Computed values

Compound & Space group & System & lab value & Theory & Result \\
\hline
Ir$_6$PtB$_3$ & R3m, No. 160 & - & - & GGA-PBEsol & atomic volume 12.0 Å³ per atom \\
Ba$_2$TiO$_4$ & C2/m, No. 12 & - & Ba2TiO4 (P21/c): volume = 17.65 Å³/atom (diffraction) & r²SCAN & atomic volume 17.7 Å³ per atom \\
HfW2Be3 & P6/mmm & - & - & GGA-PBE & formation energy per atom 0.17 eV/atom \\
Mg$_5$Pb & R3, No. 146 & - & - & r²SCAN & atomic volume 24.1 Å³ per atom \\
Sr$_4$SiI$_3$Br & C2/m, No. 12 & - & - & r²SCAN & atomic volume 40.3 Å³ per atom \\
calomel (HgCl) & - & - & - & HSE & calculated min. direct gap 3.94 eV \\
Fe2OCl4 & Cmc21 & transition: Néel & - & r²SCAN+U+rVV10 fit to orders, Monte Carlo & Néel temperature from energy mapping 298 K \\
La$_3$Ga & P6$_3$/mmc, No. 194 & - & - & r²SCAN & density 6.72 g/cc; energy relative to competing phases 23 meV per atom; atomization energy per atom 4.01 eV/atom; total DOS at the Fermi energy 1.13 per eV per atom \\
Na$_3$Pt$_4$Ge$_4$ & I$\bar{4}$3m, No. 217 & - & - & r²SCAN & shear modulus 30 GPa; E 81 GPa \\
Li$_3$HS & Pm$\bar{3}$m, No. 221 & - & - & GGA-PBE & density 1.63 g/cc; energy relative to competing phases 54 meV per atom; atomization energy per atom 2.96 eV/atom \\
(111)-oriented YRh$_2$ surface & Fd$\bar{3}$m, No. 227 & - & - & r²SCAN & surface energy σ 1.95 J m-2 \\
RbTaS3 & P63mc & - & - & HSE & calculated min. direct gap 0.81 eV \\
Pb$_3$MnS$_4$ & P4/nmm, No. 129 & - & - & r²SCAN & atomic volume 26.7 Å³ per atom \\
GeIrO4 & I41md & - & - & r²SCAN & total magnetic moment per atom 0.00 μ_B/atom \\
chalcopyrite AgInS$_2$ & - & - & band gap = 1.87 eV (chalcopyrite, direct) & an optimally tuned hybrid with spin-orbit coupling & calculated band-gap energy 1.78 eV \\
Cs$_2$LiCr$_3$F$_{12}$ & R$\bar{3}$m, No. 166 & - & - & r²SCAN+U & atomic volume 15.0 Å³ per atom \\
CsCdBr$_3$ & Pnma, No. 62 & - & - & HSEsol & total magnetic moment per atom 0.00 μ_B/atom \\
Ba$_3$Sc$_2$UO$_9$ & P$\bar{3}$m1, No. 164 & - & - & r²SCAN & density 6.54 g/cc; energy relative to competing phases -53 meV per atom; atomization energy per atom 6.55 eV/atom \\
LiCo6O7 & P1 & - & - & r²SCAN+U & maximum on-site magnetic moment 2.74 μ_B; μ_0M_s 0.07 T; magnetic energy difference ΔE = E$_{other}$ − E$_{FM}$ (lowest-energy other order) -96 meV per magnetic atom \\
TlAuS$_2$ & P2$_1$/c, No. 14 & - & - & r²SCAN+rVV10 & density 7.91 g/cc; atomization energy per atom 3.30 eV/atom \\
ZrCo3B2 & P6/mmm & no spin & - & r²SCAN & formation energy per atom -0.47 eV/atom \\
YO$_3$H$_3$ & R3c, No. 161 & - & - & a learned potential, which relaxed it where DFT didn't & V (MLIP-relaxed) 10.68 Å³ per atom; MLIP formation energy of the MLIP-relaxed structure -2.123 eV/atom; energy above hull (E$_{hull}$) from relaxation with only a machine learning interatomic potential 71 meV per atom \\
LiCa$_4$B$_3$N$_6$ & Im$\bar{3}$m, No. 229 & - & density = 2.626 g/cm³ (cubic, X-ray density) & r²SCAN & density 2.65 g/cc; energy relative to competing phases -41 meV per atom; atomization energy per atom 5.43 eV/atom \\
AgBiTe$_2$ & P2$_1$/m, No. 11 & - & AgBiTe2 (P-3m1): volume = 29.89 Å³/atom (diffraction) & r²SCAN+rVV10 & atomic volume 31.4 Å³ per atom \\
Sr2CaWO6 & R3m & - & - & r²SCAN & density 5.81 g/cc; atomization energy per atom 6.06 eV/atom \\
NiCoO$_3$ & R$\bar{3}$, No. 148 & - & - & r²SCAN+rVV10 & atomic volume 8.7 Å³ per atom \\
Co2PtS3 & P42/mmc & - & - & r²SCAN+rVV10 & formation energy per atom -0.48 eV/atom \\
Li2Sn & P6/mmm & - & - & r²SCAN & total magnetic moment per atom 0.00 μ_B/atom \\
CsAuO$_2$ & I$\bar{4}$2d, No. 122 & - & - & r²SCAN & density 5.67 g/cc; energy relative to competing phases 39 meV per atom; atomization energy per atom 3.31 eV/atom \\
NaCaZr$_2$F$_{11}$ & Cm, No. 8 & - & - & r²SCAN & density 3.23 g/cc; atomization energy per atom 5.58 eV/atom \\
PNH$_3$Cl$_3$ & Pmn2$_1$, No. 31 & - & - & r²SCAN+rVV10 & density 2.03 g/cc; energy relative to competing phases 98 meV per atom; atomization energy per atom 3.06 eV/atom \\
Cr$_3$CN & Cmcm, No. 63 & no spin & - & r²SCAN & formation energy per atom -0.13 eV/atom \\